| Compound | Space group | Theory | V/N [A^3/atom] | experiment |
|---|---|---|---|---|
| O1-lithium titanium disulfide | - | MACE-MPA-0 (machine-learned potential) | 16 | volume = 16.03 Å³/atom (diffraction) |
| AlSr2VO6 | P4/mmm | DFT-PBE | 11 | - |